crystal & symmetry & system & functional & result & experiment \\
\hline
triclinic I$_{3}$MnRb & P-1, No. 2 & Br replacing I ($\mathrm{Br_{I}}$) (4-fold site), 1/18 substitution & DFT-PBEsol & total magnetic moment per cell 0.000 μB; highest spin moment of any atom 4.195 μB & - \\
cubic Cu$_{4}$In$_{4}$La$_{3}$ & I-43m, No. 217 & - & DFT-PBEsol & formation energy -0.3 eV per atom & - \\
CsCdBr3 & P63/mmc & - & DFT-HSE06 & computed largest energy gap near the Fermi level 4.132 eV; computed HOMO-LUMO gap 4.132 eV & optical gap 4.1 eV (experimental value quoted from earlier work) \\
tetragonal AgBa$_{5}$ & P4/mmm, No. 123 & - & DFT-PBEsol & volume 49 A^3/atom & - \\